crystal; space group; case; functional; remark; result; measured
YAgSe2; P-421m, tetragonal; -; r²SCAN+D3(BJ)-ATM; -; hole effective mass (harmonic mean over directions) 0.545 m₀; -
PtPbBiO6; P312, trigonal; -; DFT-r2SCAN; without LO-TO splitting; top zone-centre optical mode 562 cm⁻¹; -
Al2NP; P3m1, trigonal; -; DFT-PBEsol; -; "elastic tensor component C44 43.78 GPa; polycrystalline Poisson's ratio ν (Hill average) 0.301; Vickers hardness H_V from an empirical formula 8.094 GPa; isotropic aggregate V_P 8.284 km/s; polycrystalline transverse sound velocity 4.419 km/s; Debye temperature Θ_D from the average sound velocity 596.4 K"; -
Rh5Pb; R32, rhombohedral; -; MACE-MPA-0 (machine-learned potential); -; E_f 0.1 eV/atom; -
B2 CoGa; Pm-3m; +3% biaxial strain in the (111) plane; DFT-HSE06; -; calculated electronic band gap 0.0 eV; -
In8SnPb; C2/m, monoclinic; -; DFT-HSE06; -; volume per atom 27 Å³ per atom; -
MnCoAl; P4/nmm; -; PET-OMat-S (machine-learned potential); -; "elastic tensor component C44 157.4 GPa; polycrystalline Poisson's ratio ν (Hill average) 0.259; isotropic aggregate V_P 6.797 km/s; polycrystalline transverse sound velocity 3.879 km/s; Debye temperature Θ_D from the average sound velocity 566.6 K"; -
AuAlSnS4; I-4, tetragonal; lattice fixed to that of AgAlSnS4; SevenNet-l3i5 (machine-learned potential); without LO-TO splitting; top zone-centre optical mode 409 cm⁻¹; -
Zn4GaSn; Pmmm; -; PET-OMat-S (machine-learned potential); -; E_f 0.1 eV/atom; -
BaRhAl6; P4/mmm; -; rSCAN; -; E_f -0.5 eV/atom; -
MnCo2Pt; P4/mmm, tetragonal; -; mBEEF; -; volume per atom 13 Å³ per atom; -
Mg3Au4Al; P4/mmm; -; BLYP; doubtful: it includes the strain energy of another functional's geometry; E_f -0.6 eV/atom; -
2H-metallic silver; -; -1% isotropic strain within the (11-20) plane; GFN1-xTB (tight binding); without LO-TO splitting; top zone-centre optical mode 168 cm⁻¹; -
Li2MgZnH6; R3, rhombohedral; 6 GPa; DFT-PBEsol; -; volume per atom 8 Å³ per atom; -
molybdenum mononitride (MoN); P63/mmc, hexagonal; -; PET-MAD-S 1.6 (machine-learned potential); -; volume per atom 10 Å³ per atom; MoN (P63mc): volume = 10.01 Å³/atom (diffraction)
MgGaAlSeSTe2; P1, triclinic; +1.5% isotropic strain within the (010) plane; DFT-r2SCAN; -; ε_⊥ (normal to the (010) plane) -1.342 %; -
BaCu2O4; I41/a, tetragonal; -; DFT (LDA); doubtful; hole effective mass (harmonic mean over directions) 3.697 m₀; -
BaInFeF6; P3m1, trigonal; -; PBE0; -; minimum optical phonon frequency ω_min at the Γ point (imaginary modes negative) -26.79 cm⁻¹; -
Mg2HgZn3O6; P3m1, trigonal; -; DFT-r2SCAN; -; "theoretical density 5.957 g/cm³; mean nearest-neighbour (NN) spacing 1.980 Å; unit cell dimension a 3.258 Å; lattice parameter c 16.41 Å; average distance from the O site to its 4 nearest neighbors 2.022 Å"; -
SrLa2SnO6; R3, rhombohedral; -; DFT-HSE06; -; minimum optical phonon frequency ω_min at the Γ point (imaginary modes negative) 111.0 cm⁻¹; -
MgZn2Al3; Cmmm; -; DFT-PBEsol; without LO-TO splitting; top zone-centre optical mode 309 cm⁻¹; -
MgSn2Se3; P-3m1, trigonal; -; DFT-r2SCAN; -; E_f -0.7 eV/atom; -
In2GaN3; P-3m1, trigonal; -0.75% [0001] uniaxial strain; GW (G0W0@HSE06); -; calculated lowest direct band-gap energy E_dir 1.809 eV; -
stannite CZSiS; I-42m, tetragonal; -; DFT (LDA); doubtful: it includes the strain energy of another functional's geometry; E_f -0.7 eV/atom; -
ZnGa7; Fm-3m, cubic; -; DFT-r2SCAN; -; minimum optical phonon frequency ω_min at the Γ point (imaginary modes negative) 24.87 cm⁻¹; -
LaCuO2; Pmma, orthorhombic; -; vdW-DF2; -; conduction-band effective mass 0.71 m₀; -
CuRh3Al4; Im-3m, cubic; -; HISS; -; "average DOS within approximately ±0.4 eV of the Fermi level 0.325 states/eV per atom; highest Gamma-point phonon wavenumber of the calculated cell 338.2 cm⁻¹"; -
InScAl6N8; P3m1, trigonal; -; DFT-PBEsol; doubtful: two programs disagree under PBEsol; lattice thermal conductivity parallel to c (300 K) 13.75 W m-1 K-1; -
LuSc2Ga2N5; R-3m, rhombohedral; -; DFT-PBEsol; -; Debye temperature Θ_D from the average sound velocity 549.8 K; -
rubidium hexabromotitanate(IV) (Rb2TiBr6); I4/m, tetragonal; -; DFT-r2SCAN; -; volume per atom 33 Å³ per atom; -
In5GaAl2O12; P1; -; DFT-HSE06; -; E_f -2.0 eV/atom; -
Hg5Zn2Se7; I-4m2; -; Stillinger-Weber (force field); -; bulk modulus 55 GPa; -